Calculated properties

r2SCAN+rVV10 with independent particles and r2SCAN+rVV10's gap, at long wavelengths run on rocksalt barium monosulfide (Fm-3m, No. 225), after r2SCAN+rVV10 structural relaxation finished: optical refractive index = 2.18, optical anisotropy Δn = 0.000 [measured: refractive index 2.155 (at 589 nm, 298 K)]
PBE+D3 run on C14 Fe2Sc finished: lattice parameter a = 4.848 Å, cell parameter along the c axis = 7.957 Å [measured: a = 4.953, c = 8.093 Å (C14 MgZn2 type, polycrystal, X-ray diffraction)]
AM05 run on AlB2-type CrB2 (P6/mmm) finished: heat of formation = -0.4 eV atom⁻¹ [measured: formation enthalpy -30 kcal/mol, or -0.434 eV/atom (298 K)]
MACE-MPA-0 (a learned potential that was trained on PBE), at its own relaxed structure and not DFT's run on monoclinic gallium chloride (C2/m, No. 12) finished: heat of formation = -1.1 eV atom⁻¹ [measured: formation enthalpy -525 kJ/mol, or -1.36 eV/atom (298 K, thermochemical tables)]
r2SCAN0 run on Li2MoO4 (R-3) finished: calculated minimum direct band gap = 7.27 eV
HSEsol run on spinel tritin tetranitride (Fd-3m, No. 227) finished: calculated minimum direct band gap = 1.91 eV [measured: band gap 1.6 eV (γ, spinel, direct, approximate)]
r2SCAN+rVV10 run on zincblende carborundum finished: average volume per atom = 10 Å^3/atom [measured: volume 10.35 Å³/atom (diffraction)]
HSEsol run on USi2 (I41/amd) finished: μ_spin(U) = 2.25 μB
r²SCAN run on monoclinic iron thiophosphate (C2/m, No. 12) finished: lattice parameter a = 5.894 Å, b = 10.346 Å, cell parameter along the c axis = 6.941 Å, angle β between lattice vectors a and c = 106.49 degrees [measured: a = 5.947, b = 10.3, c = 6.722 Å (monoclinic C2/m layered, diffraction, on the paper's own axes)]
OFR2 run on C (Fd-3m) finished: lattice parameter a = 3.574 Å [measured: a = 3.567 Å (diamond, 300 K)]
vdW-DF3-opt2 run on alpha-beryllium dihydride finished: heat of formation = -0.1 eV atom⁻¹ [measured: BeH2 (phase not stated): formation enthalpy -4.6 kcal/mol (298.15 K)]
PBE0 run on chalcopyrite silver indium disulfide (I-42d, No. 122) finished: calculated minimum direct band gap = 2.17 eV [measured: band gap 1.87 eV (chalcopyrite, direct)]
optB86b-vdW run on 1T-nickel ditelluride finished: μ_spin(Ni) = 0.00 μB
HSEsol run on iron pyrite (ferrous disulfide) (remark: of the electrons alone, at long wavelengths) finished: optical refractive index = 3.19, optical anisotropy Δn = 0.000 [measured: refractive index 2.5 (pyrite type, at 496 nm)]
HSE06 run on CoTiO3 (R-3) finished: static dielectric constant = 20 [measured: static permittivity 18.96 (powder, 0 K, capacitance at 1 kHz)]
B3LYP run on baddeleyite (zirconium(IV) oxide) finished: calculated minimum direct band gap = 5.65 eV [measured: smallest direct gap 5.3 eV (monoclinic, electron energy loss spectroscopy)]
BEEF-vdW run on zinc orthosilicate-I finished: average volume per atom = 13 Å^3/atom [measured: volume 12.46 Å³/atom (diffraction)]
GGA-PBE run on L12 scandium trialuminide (Pm-3m, No. 221) finished: isotropic modulus of rigidity = 69.9 GPa, Young's modulus of a randomly oriented polycrystal = 165 GPa, effective isotropic Poisson ratio = 0.183, C11 = 180 GPa, C12 = 40.5 GPa, C13 = 40.5 GPa [measured: shear modulus 68 GPa, Young's modulus 166 GPa (L1_2, 298 K), Poisson's ratio 0.201]
GGA-PBE run on CuAl2O4 (Fd-3m) finished: average volume per atom = 10 Å^3/atom [measured: volume 9.33 Å³/atom (diffraction)]
GGA-PBE run on vacancy-ordered double perovskite dicesium tin hexaiodide finished: heat of formation = -0.9 eV atom⁻¹
HSE06+D3 run on spinel MnFe2O4 (Fd-3m) (remark: D3 may have made this false) finished: C33 = 239 GPa, C44 = 89.2 GPa, C66 = 89.2 GPa
B3LYP run on bismuthinite (bismuth sulphide) (remark: the highest of several in any direction) finished: ωLO(Γ) = 309 1/cm
r2SCAN+D3 run on B2 ruthenium monoaluminide finished: isotropic modulus of rigidity = 121 GPa, Young's modulus of a randomly oriented polycrystal = 309 GPa, effective isotropic Poisson ratio = 0.276, C11 = 359 GPa, C12 = 165 GPa, C13 = 165 GPa [measured: shear modulus 106 GPa (polycrystal, experimental column of Table 8), Young's modulus 267 GPa (B2), Poisson's ratio 0.28 (polycrystal, experimental column of Table 8)]
vdW-DF-cx run on cubic trisilver phosphate finished: average volume per atom = 13 Å^3/atom [measured: volume 13.68 Å³/atom (diffraction)]